Within r2SCAN, tetragonal Fe2B is found to have a maximum local magnetic moment of 2.45 μ_B, a magnetization of 1.97 T, a magnitude of the spin polarisation of the Fermi-level density of states of 58 % and an energetic preference for ferromagnetism over the lowest-lying alternative ordering of 164 meV per magnetic atom. When it is measured, the ordered moment is 1.9 μB (tetragonal CuAl2-type, for Fe) and the saturation magnetisation is 1.596 T (tetragonal, 293 K).
CeSi (Cmcm, #63) was studied in r2SCAN, where its maximum local magnetic moment equals 1.10 μ_B, its magnetization equals 0.00 T, its magnitude of the spin polarisation of the Fermi-level density of states equals 0.00 % and its energetic preference for ferromagnetism over the lowest-lying alternative ordering equals -14 meV per magnetic atom. As measured, CeSi (orthorhombic FeB-type, Pnma) has a saturation moment per atom of 0.875 μB (single crystal).